Calculated properties

W (Pm-3n) was studied in DFT-PBEsol, where its average volume per atom equals 15.9 Å3/atom. When W (Pm-3n) is measured, the volume is 16.42 Å³/atom (diffraction).
Within DFT (LDA), CaY3Pt4Mg2 (C2) is found to have a N(E) within ~0.2 eV of E_F of 0.617 states/eV per atom.